Relaxed structures from a DFT study of interstitial Cr in MoTe2 (P63/mmc)

They can include metastable forms and reference structures, such as a clean host or a free molecule. Learned potentials proposed many of the starting structures, and made any amorphous part.

A periodic cell (CrMo18Te36, charge +4), relaxed in r2SCAN+rVV10 with forces of up to 0.12 eV/Å left:
55
Lattice="10.6266 0 0 5.3133 9.2029 0 0 0 14.1809" pbc="T T T"
Cr 15.934 9.202 0.01
Te 1.734 1.004 1.818
Te 5.311 1.018 1.784
Te 8.887 1.015 1.808
Te 3.536 4.093 1.782
Te 7.09 4.095 1.772
Te 10.629 4.099 1.792
Te 5.319 7.194 1.807
Te 8.859 7.162 1.795
Te 12.403 7.165 1.796
Mo 3.538 2.042 3.578
Mo 7.08 2.043 3.577
Mo 10.621 2.075 3.627
Mo 5.309 5.11 3.575
Mo 8.848 5.11 3.599
Mo 12.399 5.117 3.602
Mo 7.1 8.165 3.628
Mo 10.628 8.184 3.605
Mo 14.151 8.173 3.623
Te 1.781 1.034 5.384
Te 5.317 1.044 5.367
Te 8.851 1.038 5.384
Te 3.557 4.091 5.361
Te 7.077 4.09 5.361
Te 10.63 4.119 5.392
Te 5.317 7.151 5.383
Te 8.873 7.156 5.392
Te 12.4 7.164 5.393
Te 3.54 2.039 8.783
Te 7.068 2.046 8.781
Te 10.623 2.05 8.79
Te 5.308 5.087 8.779
Te 8.863 5.114 8.813
Te 12.382 5.113 8.812
Te 7.089 8.165 8.79
Te 10.622 8.157 8.806
Te 14.157 8.167 8.792
Mo 8.841 1.038 10.547
Mo 5.319 7.128 10.547
Mo 1.788 1.03 10.551
Mo 5.313 1.017 10.568
Mo 3.541 4.088 10.57
Mo 7.091 4.093 10.572
Mo 10.631 4.09 10.598
Mo 8.858 7.162 10.597
Mo 12.401 7.16 10.598
Te 3.539 2.039 12.376
Te 7.081 2.042 12.377
Te 10.622 2.007 12.37
Te 5.311 5.103 12.381
Te 8.85 5.108 12.399
Te 12.402 5.106 12.392
Te 7.049 8.19 12.369
Te 10.626 8.185 12.392
Te 14.209 8.2 12.359

A periodic cell (CrMo18Te36, charge +4, atomic moments summing to 1.9 μB), relaxed in r2SCAN+rVV10:
55
Lattice="10.6266 0 0 5.3133 9.2029 0 0 0 14.1809" pbc="T T T"
Cr 15.882 9.153 0.043
Te 7.118 4.09 1.628
Te 8.873 7.127 1.626
Te 3.519 4.027 1.719
Te 10.587 4.15 1.741
Te 5.52 7.051 1.684
Te 1.846 1.071 1.789
Te 12.464 7.026 1.838
Te 5.505 0.911 1.991
Te 9.003 1.073 1.961
Mo 5.296 4.942 3.468
Mo 7.242 8.209 3.497
Mo 3.559 2.057 3.609
Mo 10.788 2.245 3.647
Mo 7.224 2.357 3.641
Mo 12.362 4.949 3.62
Mo 8.751 5.175 3.566
Mo 10.471 7.839 3.637
Mo 12.908 8.868 3.765
Te 4.929 7.364 4.775
Te 5.461 0.931 5.308
Te 1.813 0.994 5.394
Te 3.582 4.079 5.404
Te 8.939 1.28 5.491
Te 10.552 4.187 5.46
Te 6.986 4.27 5.469
Te 12.285 6.968 5.543
Te 8.687 7.138 5.486
Te 3.561 2.043 8.79
Te 7.076 2.056 8.792
Te 10.642 2.059 8.8
Te 5.308 5.111 8.799
Te 8.859 5.123 8.829
Te 12.392 5.088 8.81
Te 7.081 8.175 8.807
Te 10.61 8.162 8.801
Te 14.157 8.168 8.78
Mo 1.796 1.037 10.575
Mo 5.327 1.01 10.583
Mo 8.852 1.037 10.557
Mo 3.551 4.084 10.592
Mo 7.09 4.099 10.595
Mo 10.632 4.096 10.61
Mo 5.306 7.149 10.579
Mo 12.381 7.138 10.578
Mo 8.859 7.159 10.613
Te 14.134 8.175 12.329
Te 3.565 2.034 12.389
Te 7.088 2.038 12.383
Te 10.622 2.018 12.367
Te 5.309 5.108 12.389
Te 8.856 5.109 12.402
Te 12.403 5.106 12.393
Te 7.055 8.196 12.365
Te 10.636 8.174 12.394

A periodic cell (CrMo18Te36, charge +2), relaxed in r2SCAN+rVV10:
55
Lattice="10.6266 0 0 5.3133 9.2029 0 0 0 14.1809" pbc="T T T"
Te 10.626 4.196 1.607
Te 8.942 7.106 1.605
Te 12.331 7.116 1.593
Te 5.32 1.015 1.744
Te 3.538 4.102 1.734
Te 7.096 4.1 1.695
Te 1.773 1.026 1.765
Te 8.859 1.032 1.766
Te 5.32 7.158 1.769
Mo 3.56 2.061 3.525
Mo 7.068 2.083 3.523
Mo 10.633 2.384 3.524
Mo 5.333 5.075 3.524
Mo 8.857 5.116 3.524
Mo 12.367 5.153 3.526
Mo 7.383 8.013 3.523
Mo 13.875 8.009 3.523
Mo 10.645 8.117 3.524
Cr 5.316 9.201 3.525
Te 1.774 1.025 5.284
Te 5.321 1.014 5.306
Te 8.859 1.031 5.279
Te 3.539 4.1 5.317
Te 5.321 7.157 5.28
Te 7.096 4.097 5.352
Te 10.626 4.193 5.441
Te 8.94 7.104 5.445
Te 12.333 7.117 5.456
Te 3.54 2.043 8.829
Te 7.083 2.042 8.83
Te 10.625 2.043 8.834
Te 5.311 5.113 8.829
Te 8.851 5.111 8.843
Te 12.4 5.11 8.841
Te 7.081 8.182 8.831
Te 10.625 8.185 8.841
Te 14.168 8.182 8.834
Mo 1.774 1.027 10.625
Mo 5.315 1.031 10.626
Mo 8.858 1.028 10.627
Mo 3.549 4.09 10.624
Mo 7.081 4.09 10.624
Mo 10.63 4.089 10.626
Mo 5.317 7.16 10.623
Mo 8.855 7.165 10.625
Mo 12.403 7.163 10.625
Te 3.54 2.044 12.421
Te 7.083 2.043 12.42
Te 10.626 2.042 12.419
Te 5.311 5.114 12.418
Te 8.851 5.109 12.407
Te 12.401 5.109 12.409
Te 7.081 8.18 12.416
Te 10.625 8.184 12.41
Te 14.17 8.179 12.415

A periodic cell (CrMo18Te36, charge +2, atomic moments summing to 3.4 μB), relaxed in r2SCAN+rVV10 with forces of up to 0.13 eV/Å left:
55
Lattice="10.6266 0 0 5.3133 9.2029 0 0 0 14.1809" pbc="T T T"
Te 7.087 4.094 1.748
Te 1.795 1.045 1.815
Te 5.309 1.026 1.764
Te 8.866 1.034 1.801
Te 3.539 4.089 1.761
Te 10.63 4.095 1.766
Te 5.32 7.176 1.803
Te 8.859 7.167 1.768
Te 12.392 7.161 1.768
Mo 7.067 2.053 3.546
Mo 5.31 5.097 3.542
Mo 3.559 2.055 3.568
Mo 10.627 2.061 3.583
Mo 8.847 5.109 3.551
Mo 12.397 5.111 3.559
Mo 7.095 8.177 3.581
Mo 10.623 8.184 3.564
Mo 14.147 8.171 3.577
Te 7.079 4.091 5.347
Te 1.785 1.033 5.369
Te 5.325 1.03 5.363
Te 8.844 1.031 5.358
Te 3.552 4.102 5.357
Te 10.626 4.107 5.361
Te 5.312 7.147 5.357
Te 8.865 7.152 5.363
Te 12.389 7.154 5.367
Te 3.55 2.048 8.808
Te 7.075 2.051 8.811
Te 10.628 2.056 8.817
Te 5.314 5.096 8.813
Te 8.861 5.111 8.828
Te 12.387 5.101 8.817
Te 7.095 8.172 8.816
Te 10.614 8.173 8.811
Te 14.155 8.17 8.805
Mo 1.792 1.031 10.597
Mo 5.318 1.019 10.61
Mo 8.844 1.027 10.593
Mo 3.543 4.093 10.614
Mo 7.092 4.094 10.623
Mo 10.63 4.105 10.633
Mo 5.313 7.142 10.592
Mo 12.38 7.147 10.606
Mo 8.873 7.151 10.628
Te 3.548 2.042 12.404
Te 7.081 2.036 12.406
Te 10.62 2.026 12.372
Te 5.309 5.108 12.408
Te 8.853 5.109 12.426
Te 12.4 5.114 12.414
Te 7.073 8.17 12.373
Te 10.631 8.177 12.411
Te 14.145 8.158 12.359
Cr 15.937 9.201 14.178

A periodic cell (CrMo18Te36), relaxed in r2SCAN+rVV10 with forces of up to 0.17 eV/Å left:
55
Lattice="10.6266 0 0 5.3133 9.2029 0 0 0 14.1809" pbc="T T T"
Te 10.635 4.183 1.603
Te 8.95 7.114 1.605
Te 12.29 7.097 1.605
Te 5.321 1.032 1.732
Te 3.543 4.103 1.742
Te 7.131 4.122 1.742
Te 1.767 1.018 1.818
Te 8.848 1.018 1.798
Te 5.31 7.154 1.794
Mo 3.58 2.068 3.532
Mo 7.06 2.079 3.526
Mo 10.611 2.38 3.534
Mo 5.33 5.079 3.529
Mo 12.325 5.125 3.527
Mo 8.962 5.165 3.528
Mo 7.376 7.988 3.534
Mo 13.855 7.99 3.517
Mo 10.609 8.13 3.525
Cr 15.92 9.182 3.535
Te 1.779 1.02 5.257
Te 5.325 1.028 5.32
Te 8.85 1.022 5.262
Te 3.542 4.106 5.317
Te 7.135 4.12 5.314
Te 5.318 7.157 5.269
Te 8.96 7.114 5.449
Te 12.297 7.104 5.439
Te 10.638 4.19 5.453
Te 3.54 2.043 8.822
Te 7.083 2.045 8.825
Te 10.624 2.042 8.828
Te 5.312 5.11 8.822
Te 8.85 5.112 8.832
Te 12.402 5.112 8.83
Te 7.082 8.179 8.827
Te 10.626 8.187 8.833
Te 14.168 8.181 8.829
Mo 1.776 1.027 10.62
Mo 5.316 1.034 10.62
Mo 8.857 1.029 10.623
Mo 3.551 4.089 10.62
Mo 7.084 4.092 10.62
Mo 10.631 4.093 10.618
Mo 5.317 7.158 10.619
Mo 8.859 7.163 10.621
Mo 12.403 7.163 10.621
Te 3.539 2.044 12.418
Te 7.081 2.046 12.419
Te 10.625 2.044 12.413
Te 5.312 5.111 12.416
Te 8.852 5.109 12.408
Te 12.401 5.109 12.407
Te 7.081 8.179 12.411
Te 10.626 8.186 12.41
Te 14.169 8.179 12.413

A periodic cell (CrMo18Te36, atomic moments summing to 3.5 μB), relaxed in r2SCAN+rVV10:
55
Lattice="10.6266 0 0 5.3133 9.2029 0 0 0 14.1809" pbc="T T T"
Te 10.64 4.195 1.608
Te 8.956 7.121 1.602
Te 12.32 7.118 1.59
Te 5.312 1.014 1.704
Te 3.526 4.094 1.725
Te 1.775 1.023 1.804
Te 8.851 1.027 1.798
Te 7.118 4.106 1.754
Te 5.317 7.147 1.797
Mo 7.011 2.048 3.528
Mo 3.611 2.069 3.528
Mo 10.625 2.421 3.531
Mo 5.293 5.047 3.529
Mo 8.946 5.168 3.53
Mo 12.347 5.154 3.53
Mo 7.415 7.986 3.528
Mo 13.832 7.983 3.529
Mo 10.634 8.136 3.528
Cr 15.93 9.191 3.535
Te 1.777 1.024 5.257
Te 5.312 1.013 5.35
Te 8.849 1.028 5.262
Te 3.527 4.093 5.332
Te 7.118 4.105 5.305
Te 5.317 7.145 5.262
Te 10.64 4.197 5.452
Te 8.955 7.122 5.455
Te 12.319 7.12 5.468
Te 3.538 2.043 8.82
Te 7.084 2.044 8.822
Te 10.625 2.043 8.824
Te 5.312 5.111 8.819
Te 8.849 5.11 8.835
Te 12.402 5.111 8.835
Te 7.082 8.18 8.824
Te 10.626 8.187 8.838
Te 14.171 8.182 8.825
Mo 1.774 1.026 10.619
Mo 5.314 1.036 10.62
Mo 8.857 1.028 10.62
Mo 3.552 4.087 10.619
Mo 7.08 4.089 10.619
Mo 10.629 4.09 10.62
Mo 5.317 7.158 10.618
Mo 8.854 7.163 10.621
Mo 12.405 7.164 10.62
Te 3.538 2.043 12.418
Te 7.083 2.045 12.418
Te 10.625 2.043 12.416
Te 5.312 5.113 12.417
Te 8.849 5.109 12.406
Te 12.403 5.109 12.404
Te 7.081 8.181 12.415
Te 10.627 8.186 12.405
Te 14.172 8.181 12.414

A periodic cell (CrMo18Te36, charge -2), relaxed in r2SCAN+rVV10 with forces of up to 0.19 eV/Å left:
55
Lattice="10.6266 0 0 5.3133 9.2029 0 0 0 14.1809" pbc="T T T"
Te 10.654 4.187 1.608
Te 8.971 7.113 1.619
Te 12.317 7.098 1.637
Te 5.325 1.023 1.748
Te 3.547 4.106 1.745
Te 1.764 0.973 1.816
Te 8.848 1.043 1.801
Te 7.141 4.131 1.765
Te 5.373 7.17 1.773
Mo 3.575 2.071 3.532
Mo 7.058 2.083 3.543
Mo 10.591 2.396 3.534
Mo 5.319 5.09 3.529
Mo 12.338 5.106 3.542
Mo 8.995 5.177 3.541
Mo 7.387 7.951 3.531
Mo 10.601 8.113 3.549
Cr 15.853 9.183 3.472
Mo 13.77 8.059 3.588
Te 1.755 0.973 5.231
Te 5.312 7.188 5.243
Te 5.315 1.026 5.331
Te 8.849 1.042 5.268
Te 3.555 4.094 5.334
Te 7.134 4.133 5.307
Te 10.65 4.173 5.474
Te 8.954 7.11 5.464
Te 12.282 7.075 5.484
Te 3.536 2.037 8.802
Te 7.081 2.049 8.802
Te 10.625 2.046 8.82
Te 5.31 5.109 8.82
Te 8.852 5.112 8.817
Te 12.409 5.113 8.819
Te 7.084 8.175 8.807
Te 10.621 8.187 8.831
Te 14.175 8.186 8.822
Mo 1.782 1.016 10.61
Mo 5.313 1.042 10.613
Mo 8.842 1.035 10.614
Mo 3.552 4.07 10.614
Mo 7.091 4.085 10.611
Mo 10.633 4.102 10.609
Mo 5.33 7.165 10.615
Mo 8.849 7.158 10.617
Mo 12.408 7.171 10.613
Te 3.536 2.035 12.422
Te 7.078 2.048 12.422
Te 10.626 2.045 12.399
Te 5.315 5.109 12.406
Te 8.857 5.107 12.409
Te 12.405 5.113 12.401
Te 7.088 8.18 12.42
Te 10.626 8.185 12.402
Te 14.175 8.187 12.406

A periodic cell (CrMo18Te36, charge -1, atomic moments summing to 2.6 μB), relaxed in r2SCAN+rVV10:
55
Lattice="10.6266 0 0 5.3133 9.2029 0 0 0 14.1809" pbc="T T T"
Te 10.637 4.19 1.615
Te 8.949 7.116 1.612
Te 12.314 7.11 1.608
Te 5.317 1.022 1.738
Te 3.539 4.098 1.742
Te 7.119 4.112 1.743
Te 1.769 1.022 1.8
Te 8.856 1.031 1.791
Te 5.319 7.149 1.79
Mo 3.575 2.064 3.53
Mo 7.056 2.072 3.529
Mo 10.617 2.408 3.531
Mo 5.322 5.072 3.531
Mo 12.337 5.141 3.531
Mo 8.941 5.16 3.53
Mo 7.397 7.985 3.529
Mo 13.843 7.988 3.529
Mo 10.622 8.118 3.529
Cr 15.923 9.188 3.537
Te 1.771 1.022 5.262
Te 5.318 1.021 5.319
Te 8.852 1.032 5.271
Te 3.538 4.096 5.321
Te 7.119 4.11 5.317
Te 5.32 7.148 5.273
Te 10.636 4.191 5.446
Te 8.949 7.117 5.446
Te 12.314 7.111 5.452
Te 3.539 2.043 8.814
Te 7.084 2.044 8.819
Te 10.626 2.043 8.822
Te 5.312 5.11 8.817
Te 8.85 5.111 8.832
Te 12.402 5.111 8.831
Te 7.082 8.18 8.822
Te 10.626 8.187 8.833
Te 14.17 8.182 8.823
Mo 1.776 1.027 10.618
Mo 5.313 1.035 10.618
Mo 8.856 1.028 10.62
Mo 3.551 4.086 10.618
Mo 7.081 4.09 10.618
Mo 10.629 4.09 10.618
Mo 5.317 7.158 10.617
Mo 8.855 7.163 10.62
Mo 12.404 7.164 10.619
Te 3.539 2.044 12.421
Te 7.082 2.045 12.419
Te 10.626 2.043 12.416
Te 5.312 5.112 12.418
Te 8.85 5.109 12.407
Te 12.403 5.109 12.406
Te 7.081 8.181 12.415
Te 10.627 8.187 12.408
Te 14.171 8.181 12.415

A periodic cell (CrMo18Te36, charge -1, atomic moments summing to 4.4 μB), relaxed in r2SCAN+rVV10:
55
Lattice="10.6266 0 0 5.3133 9.2029 0 0 0 14.1809" pbc="T T T"
Te 10.662 4.192 1.599
Te 8.947 7.12 1.575
Te 12.317 7.145 1.594
Te 5.264 0.988 1.66
Te 1.778 0.993 1.791
Te 8.855 1.066 1.832
Te 3.522 4.095 1.762
Te 7.159 4.089 1.815
Te 5.308 7.154 1.795
Mo 3.592 2.013 3.529
Mo 6.891 1.952 3.53
Mo 10.72 2.435 3.531
Mo 5.298 5.078 3.531
Mo 9.034 5.245 3.529
Mo 12.315 5.208 3.531
Mo 7.414 7.952 3.528
Mo 13.828 8.007 3.531
Mo 10.614 8.129 3.53
Cr 5.318 9.199 3.537
Te 8.854 1.067 5.233
Te 7.161 4.088 5.244
Te 1.781 0.993 5.271
Te 3.521 4.094 5.3
Te 5.309 7.153 5.267
Te 5.265 0.987 5.397
Te 10.662 4.193 5.462
Te 8.947 7.121 5.482
Te 12.316 7.145 5.468
Te 3.537 2.046 8.818
Te 7.083 2.045 8.817
Te 10.626 2.043 8.823
Te 5.312 5.109 8.812
Te 8.849 5.108 8.833
Te 12.403 5.112 8.829
Te 7.08 8.178 8.821
Te 10.624 8.185 8.837
Te 14.171 8.184 8.822
Mo 1.774 1.024 10.618
Mo 5.314 1.037 10.618
Mo 8.855 1.03 10.619
Mo 3.551 4.09 10.618
Mo 7.079 4.087 10.619
Mo 10.633 4.092 10.619
Mo 5.316 7.155 10.616
Mo 8.851 7.161 10.62
Mo 12.406 7.163 10.618
Te 3.537 2.046 12.418
Te 7.082 2.045 12.421
Te 10.627 2.043 12.415
Te 5.313 5.111 12.421
Te 8.849 5.107 12.407
Te 12.405 5.112 12.406
Te 7.079 8.178 12.415
Te 10.626 8.184 12.402
Te 14.172 8.183 12.414

A periodic cell (CrMo18Te36, charge +1, atomic moments summing to 0.9 μB), relaxed in r2SCAN+rVV10 with forces of up to 0.10 eV/Å left:
55
Lattice="10.6266 0 0 5.3133 9.2029 0 0 0 14.1809" pbc="T T T"
Te 10.637 4.205 1.621
Te 8.955 7.111 1.613
Te 12.343 7.123 1.589
Te 5.309 1.014 1.747
Te 3.533 4.091 1.739
Te 7.101 4.099 1.708
Te 1.754 1.016 1.769
Te 8.862 1.053 1.779
Te 5.338 7.142 1.781
Mo 3.547 2.051 3.529
Mo 7.052 2.076 3.526
Mo 10.611 2.397 3.531
Mo 5.321 5.061 3.526
Mo 8.877 5.128 3.527
Mo 12.373 5.163 3.529
Mo 7.378 7.988 3.523
Mo 13.866 8.004 3.527
Mo 10.654 8.12 3.526
Cr 15.92 9.189 3.53
Te 1.754 1.017 5.288
Te 5.311 1.013 5.309
Te 8.861 1.057 5.275
Te 3.535 4.091 5.319
Te 7.1 4.098 5.342
Te 5.341 7.141 5.273
Te 10.638 4.208 5.438
Te 8.951 7.112 5.439
Te 12.343 7.124 5.466
Te 3.54 2.043 8.824
Te 7.083 2.043 8.826
Te 10.625 2.045 8.829
Te 5.312 5.112 8.824
Te 8.85 5.111 8.837
Te 12.401 5.111 8.836
Te 7.082 8.18 8.828
Te 10.626 8.186 8.837
Te 14.171 8.183 8.829
Mo 1.774 1.027 10.621
Mo 5.315 1.032 10.622
Mo 8.857 1.029 10.623
Mo 3.55 4.088 10.621
Mo 7.081 4.09 10.621
Mo 10.63 4.091 10.622
Mo 5.317 7.159 10.62
Mo 8.856 7.163 10.622
Mo 12.405 7.164 10.622
Te 3.54 2.043 12.419
Te 7.083 2.044 12.419
Te 10.625 2.044 12.415
Te 5.311 5.113 12.417
Te 8.85 5.109 12.407
Te 12.403 5.11 12.406
Te 7.082 8.18 12.414
Te 10.627 8.184 12.408
Te 14.172 8.181 12.414

A periodic cell (CrMo18Te36, charge +1, atomic moments summing to 2.6 μB), relaxed in r2SCAN+rVV10:
55
Lattice="10.6266 0 0 5.3133 9.2029 0 0 0 14.1809" pbc="T T T"
Te 10.646 4.203 1.613
Te 8.96 7.122 1.605
Te 12.333 7.123 1.579
Te 5.308 1.011 1.72
Te 3.524 4.09 1.725
Te 7.116 4.106 1.736
Te 1.761 1.018 1.779
Te 8.853 1.048 1.791
Te 5.333 7.135 1.791
Mo 3.578 2.059 3.527
Mo 7.023 2.065 3.526
Mo 10.607 2.4 3.528
Mo 5.303 5.042 3.526
Mo 8.931 5.16 3.527
Mo 12.354 5.166 3.528
Mo 7.384 7.98 3.526
Mo 13.851 7.994 3.526
Mo 10.647 8.122 3.526
Cr 15.914 9.181 3.53
Te 1.763 1.02 5.276
Te 5.308 1.011 5.334
Te 8.853 1.052 5.264
Te 3.526 4.09 5.328
Te 7.115 4.105 5.317
Te 5.334 7.134 5.261
Te 10.646 4.203 5.444
Te 8.961 7.124 5.447
Te 12.333 7.125 5.475
Te 3.539 2.042 8.823
Te 7.083 2.044 8.825
Te 10.624 2.045 8.828
Te 5.312 5.112 8.822
Te 8.849 5.111 8.837
Te 12.403 5.111 8.837
Te 7.082 8.18 8.828
Te 10.627 8.187 8.838
Te 14.171 8.183 8.829
Mo 1.773 1.026 10.622
Mo 5.314 1.035 10.623
Mo 8.857 1.029 10.623
Mo 3.552 4.087 10.621
Mo 7.079 4.089 10.622
Mo 10.63 4.093 10.622
Mo 5.317 7.158 10.621
Mo 8.857 7.163 10.623
Mo 12.405 7.164 10.623
Te 3.539 2.043 12.421
Te 7.083 2.044 12.421
Te 10.625 2.045 12.416
Te 5.311 5.112 12.419
Te 8.85 5.109 12.408
Te 12.404 5.109 12.407
Te 7.082 8.18 12.416
Te 10.627 8.185 12.408
Te 14.173 8.182 12.416

A periodic cell (CrMo38Te76, charge +2, atomic moments summing to 3.5 μB), relaxed in r2SCAN+rVV10:
115
Lattice="-12.3977 -9.2029 0 -14.1688 6.1353 0 -7.0844 0 -14.1809" pbc="T T T"
Te -26.576 -5.098 -12.421
Te -23.032 -5.094 -12.423
Te -19.472 -5.109 -12.41
Te -15.921 -5.094 -12.408
Te -17.705 -2.05 -12.418
Te -28.322 -2.031 -12.407
Te -24.798 -2.035 -12.424
Te -21.253 -2.05 -12.421
Te -14.163 -2.034 -12.417
Te -10.625 -2.041 -12.411
Te -26.56 1.034 -12.412
Te -23.032 1.012 -12.419
Te -19.48 1.01 -12.419
Te -15.953 1.029 -12.42
Te -12.416 1.032 -12.42
Te -8.84 1.035 -12.363
Te -21.236 4.091 -12.359
Te -17.709 4.102 -12.409
Te -17.664 -8.151 -12.35
Mo -19.467 -7.133 -10.583
Mo -15.899 -7.127 -10.589
Mo -28.338 -4.079 -10.612
Mo -24.797 -4.078 -10.628
Mo -21.25 -4.094 -10.62
Mo -17.704 -4.089 -10.611
Mo -14.158 -4.073 -10.613
Mo -26.554 -1.014 -10.615
Mo -23.024 -1.025 -10.624
Mo -19.479 -1.028 -10.625
Mo -15.939 -1.015 -10.623
Mo -12.39 -1.01 -10.618
Mo -8.865 -1.024 -10.59
Mo -21.254 2.021 -10.618
Mo -24.786 2.054 -10.614
Mo -17.72 2.054 -10.619
Mo -14.177 2.056 -10.627
Mo -10.647 2.065 -10.628
Mo -19.459 5.119 -10.581
Te -17.689 -8.161 -8.796
Te -23.034 -5.104 -8.826
Te -19.48 -5.091 -8.803
Te -15.923 -5.085 -8.803
Te -12.39 -5.103 -8.818
Te -28.314 -2.036 -8.805
Te -24.789 -2.042 -8.82
Te -21.253 -2.045 -8.826
Te -17.708 -2.037 -8.821
Te -14.166 -2.027 -8.82
Te -10.635 -2.042 -8.806
Te -23.023 1.015 -8.819
Te -19.485 1.012 -8.822
Te -15.943 1.029 -8.827
Te -12.405 1.038 -8.825
Te -8.87 1.039 -8.814
Te -21.252 4.078 -8.812
Te -17.697 4.087 -8.804
Te -14.166 4.097 -8.824
Te -19.486 -7.165 -5.357
Te -15.954 -7.155 -5.377
Te -12.4 -7.146 -5.369
Te -24.782 -4.107 -5.367
Te -21.247 -4.106 -5.355
Te -17.708 -4.097 -5.354
Te -14.167 -4.08 -5.358
Te -10.629 -4.083 -5.361
Te -23.017 -1.026 -5.375
Te -19.486 -1.041 -5.361
Te -15.945 -1.03 -5.36
Te -12.399 -1.023 -5.355
Te -8.863 -1.025 -5.361
Te -5.338 -1.032 -5.376
Te -21.262 2.035 -5.363
Te -17.729 2.018 -5.378
Te -14.172 2.023 -5.378
Te -10.618 2.036 -5.355
Te -15.964 5.093 -5.385
Mo -14.193 -8.187 -3.6
Mo -23.005 -5.133 -3.553
Mo -19.474 -5.124 -3.554
Mo -15.932 -5.121 -3.562
Mo -12.398 -5.089 -3.563
Mo -8.866 -5.122 -3.567
Mo -21.261 -2.058 -3.563
Mo -17.713 -2.053 -3.558
Mo -7.098 -2.054 -3.566
Mo -24.786 -2.043 -3.591
Mo -14.174 -2.039 -3.556
Mo -10.628 -2.042 -3.556
Mo -19.493 1.005 -3.568
Mo -15.948 1.021 -3.57
Mo -12.402 1.026 -3.56
Mo -8.854 1.01 -3.552
Mo -5.313 1.011 -3.569
Mo -17.754 4.059 -3.592
Mo -14.185 4.065 -3.598
Te -15.942 -7.17 -1.772
Te -12.416 -7.159 -1.822
Te -24.812 -4.103 -1.817
Te -21.236 -4.101 -1.761
Te -17.699 -4.097 -1.761
Te -14.172 -4.078 -1.762
Te -10.62 -4.08 -1.762
Te -7.092 -4.102 -1.769
Te -23.027 -1.027 -1.77
Te -19.489 -1.034 -1.764
Te -15.948 -1.017 -1.763
Te -12.399 -1.018 -1.76
Te -8.854 -1.033 -1.757
Te -5.33 -1.037 -1.774
Te -17.731 2.026 -1.773
Te -14.18 2.041 -1.771
Te -10.62 2.026 -1.758
Te -7.075 2.03 -1.76
Te -15.989 5.083 -1.832
Cr -0.002 0 0

A periodic cell (CrMo38Te76), relaxed in r2SCAN+rVV10 with forces of up to 0.12 eV/Å left:
115
Lattice="-12.3977 -9.2029 0 -14.1688 6.1353 0 -7.0844 0 -14.1809" pbc="T T T"
Te -19.479 -4.951 -12.55
Te -10.762 -2.13 -12.548
Te -17.565 4.02 -12.548
Te -17.703 -8.171 -12.365
Te -26.504 -5.122 -12.418
Te -22.987 -5.089 -12.437
Te -15.964 -5.103 -12.441
Te -28.334 -2.072 -12.435
Te -14.191 -2.057 -12.434
Te -24.789 -2.038 -12.448
Te -21.259 -1.99 -12.42
Te -17.707 -2.011 -12.433
Te -26.602 0.989 -12.42
Te -23.049 1.042 -12.435
Te -15.9 1.012 -12.44
Te -12.38 0.999 -12.441
Te -8.854 1.026 -12.368
Te -19.452 1.054 -12.434
Te -21.254 4.093 -12.369
Mo -15.894 -7.129 -10.634
Mo -19.479 -6.786 -10.635
Mo -28.319 -4.142 -10.637
Mo -24.74 -4.062 -10.637
Mo -17.751 -4.06 -10.636
Mo -14.207 -4.095 -10.636
Mo -21.198 -4.048 -10.636
Mo -9.167 -1.203 -10.64
Mo -26.567 -1.065 -10.636
Mo -12.395 -1.072 -10.637
Mo -23.053 -0.992 -10.636
Mo -19.465 -0.978 -10.637
Mo -15.932 -1.013 -10.637
Cr -7.078 -0.001 -10.636
Mo -21.25 2.007 -10.637
Mo -14.13 2.019 -10.638
Mo -24.848 2.062 -10.636
Mo -17.642 2.072 -10.637
Mo -10.658 2.079 -10.638
Mo -19.157 4.934 -10.635
Te -17.702 -8.172 -8.905
Te -12.433 -5.146 -8.852
Te -21.257 -1.99 -8.852
Te -8.853 1.028 -8.907
Te -21.25 4.092 -8.905
Te -14.106 4.08 -8.857
Te -22.986 -5.09 -8.837
Te -15.963 -5.102 -8.83
Te -28.333 -2.073 -8.836
Te -14.189 -2.057 -8.839
Te -24.787 -2.039 -8.825
Te -17.706 -2.009 -8.842
Te -23.048 1.043 -8.838
Te -15.899 1.013 -8.836
Te -12.38 1 -8.834
Te -19.451 1.054 -8.841
Te -19.478 -4.95 -8.722
Te -10.758 -2.125 -8.727
Te -17.563 4.018 -8.725
Te -19.48 -7.157 -5.348
Te -15.937 -7.157 -5.346
Te -12.399 -7.16 -5.34
Te -24.794 -4.092 -5.339
Te -21.258 -4.085 -5.338
Te -17.705 -4.084 -5.338
Te -14.169 -4.089 -5.342
Te -10.63 -4.096 -5.34
Te -23.026 -1.024 -5.342
Te -19.483 -1.022 -5.344
Te -15.941 -1.021 -5.341
Te -12.404 -1.02 -5.341
Te -8.857 -1.023 -5.349
Te -5.311 -1.023 -5.345
Te -21.255 2.044 -5.348
Te -17.709 2.04 -5.337
Te -14.168 2.048 -5.341
Te -10.626 2.046 -5.346
Te -15.934 5.113 -5.334
Mo -19.48 -5.112 -3.55
Mo -10.629 -2.043 -3.551
Mo -7.087 -2.047 -3.552
Mo -8.853 1.022 -3.552
Mo -14.17 -8.179 -3.542
Mo -23.024 -5.115 -3.542
Mo -15.939 -5.114 -3.545
Mo -12.4 -5.113 -3.541
Mo -8.855 -5.114 -3.546
Mo -24.796 -2.046 -3.543
Mo -21.255 -2.041 -3.543
Mo -17.713 -2.041 -3.542
Mo -14.172 -2.043 -3.544
Mo -19.486 1.021 -3.547
Mo -15.936 1.022 -3.542
Mo -12.399 1.025 -3.546
Mo -5.312 1.025 -3.549
Mo -17.712 4.089 -3.545
Mo -14.167 4.089 -3.539
Te -21.246 -4.088 -1.753
Te -14.172 -4.087 -1.75
Te -10.622 -4.086 -1.753
Te -8.855 -1.023 -1.755
Te -5.319 -1.021 -1.756
Te -17.713 2.04 -1.753
Te -10.622 2.038 -1.753
Te -7.083 2.046 -1.752
Te -15.941 -7.157 -1.745
Te -12.397 -7.158 -1.745
Te -24.792 -4.091 -1.743
Te -17.71 -4.091 -1.749
Te -7.085 -4.09 -1.75
Te -23.027 -1.022 -1.744
Te -19.484 -1.02 -1.746
Te -15.94 -1.021 -1.744
Te -12.397 -1.022 -1.749
Te -14.166 2.046 -1.741
Te -15.941 5.112 -1.745
